Simulation summary

According to hybrid DFT (HSE06), P2 S6 Sn1 (R3) has a calculated E_gap of 2.3 eV. Experiment gives P2 S6 Sn1 (R3) a band gap of 2.3 eV (layered rhombohedral R3, single crystal, UV-Vis-NIR transmission).
According to B3LYP, Cl4 Zr1 (P2/c) (remark: it relaxed far from the starting structure) has a calculated E_gap of 5.4 eV.
At the G0W0@HSE06 level, rhombohedral B4C (R-3m) (on the r2SCAN structure) shows a calculated E_gap of 2.9 eV. Experiment gives it a band gap of 2.09 eV (boron carbide, exact stoichiometry not stated; later revised value).
According to r²SCANh, LuN (Fm-3m) (on the r2SCAN structure) has a calculated E_gap of 0.8 eV. As measured, it has a band gap of 1.6 eV (rock-salt).
At the r²SCAN+D4 level, NaLuS2 (R-3m) shows a calculated E_gap of 2.6 eV.
According to DD-RSH-CAM with spin-orbit coupling, B2 O10 Pb4 S1 (P2_1/c) (on the r2SCAN structure) has a calculated E_gap of 5.0 eV. Experiment gives B2 O10 Pb4 S1 (P21/c) a band gap of 4.03 eV (monoclinic).
According to HISS, Ag1 As1 Se2 (R-3m) (on the r2SCAN structure) has a calculated E_gap of 0.6 eV. Experiment gives Ag1 As1 Se2 (rocksalt (B1), Fm-3m) a band gap of 0.9 eV.
At the QSGW with the vertex level, Cd1 Se4 Sn1 Tl2 (I-42m) (on the r2SCAN+rVV10 structure) shows a calculated E_gap of 1.7 eV. Experiment gives it a band gap of 1.39 eV (optical).
According to LAK, rhombohedral Sb (R-3m) (remark: it relaxed far from the starting structure) has a calculated E_gap of 0.0 eV. As measured, Sb (amorphous) has a band gap of 0.1 eV.
At the hybrid DFT (HSE06) level, Li2EuGeS4 (I-42m) shows a calculated E_gap of 2.2 eV. In experiments on it, the band gap is 2.54 eV (tetragonal).
According to PBE0, 1T-TiSe2 has a calculated E_gap of 0.7 eV. Experimentally, it has a band gap of 0.08 eV (1T, normal (undistorted) phase, single crystal, ARPES).
At the rVV10 level, RbOs2O6 beta-pyrochlore shows a calculated E_gap of 0.0 eV. Measurements on it find a band gap of 0 eV (a metal, no gap).
At the G0W0@r²SCAN, plus r²SCAN's shift by spin-orbit coupling level, alpha-GaF3 (on the r2SCAN structure) shows a calculated E_gap of 10.2 eV. In experiments on it, the band gap is 9.6 eV (rhombohedral).
According to hybrid DFT (HSE06), F5 Nb1 (C2/m) (remark: it relaxed far from the starting structure) has a calculated E_gap of 7.2 eV.
At the TASK level, NaCl-type LiH (on the r2SCAN structure) shows a calculated E_gap of 5.4 eV.
At the rev-vdW-DF2 level, tetragonal TlInSe2 (I4/mcm) shows a calculated E_gap of 0.6 eV. Measurements on TlInSe2 (I4/mcm) find a band gap of 1.22 eV (single crystal, 300 K, indirect).